DFT results

Formula	Symmetry	Case	Theory	Remark	Result	lab value
Sr2AgAs	R-3m	-	DFT-LDA	doubtful: it relaxed to a cell whose proportions differ from the given one's by over 8%	volume 31 A^3/atom	-
HfMo3S5Te3	P3m1	-	r²SCAN+D3(BJ)	-	E_f -0.8 eV atom⁻¹	-
CaBiN	Pmmn	-	DFT-LDA	without LO-TO splitting	maximum zone-center phonon frequency (no LO-TO splitting) 465 cm⁻¹	-
NiO2	P6_3mc	-	optB86b-vdW+U	without LO-TO splitting	maximum zone-center phonon frequency (no LO-TO splitting) 668 cm⁻¹	-
Sc4PtIr3	I4/mmm	-	PET-OMat-S (machine-learned potential)	-	modulus of rigidity (Hill average) 55.57 GPa; E_VRH 148.8 GPa; elastic modulus C11 230.9 GPa; elastic modulus C12 98.51 GPa; elastic modulus C13 131.2 GPa; elastic modulus C33 196.4 GPa	-
Al3BN2P2	P-4m2	-	MACE-MPA-0 (machine-learned potential)	-	E_f -0.8 eV atom⁻¹	-
Mg5ZnO6	P-3m1	-	PET-OMAD-S (machine-learned potential)	-	volume 9 A^3/atom	-
Cs6OSe2	P-3m1	-	r2SCAN meta-GGA	-	volume 39 A^3/atom	-
YCu4Si2	I4/mmm	-	r²SCAN+SOC	-	volume 14 A^3/atom	-
Rb2KInI4	P2/m	-	HSE06 hybrid DFT	-	highest zone-center phonon frequency of the computed cell 102.7 cm⁻¹	-
zinc-blende MgTe	-	keeping the MnTe lattice	QSGW	-	calculated bandgap energy 4.5 eV	unstrained MgTe (F-43m): band gap = 3.6 eV
TaZnGaGe	I-4m2	-	HISS	-	bulk modulus K 149 GPa	-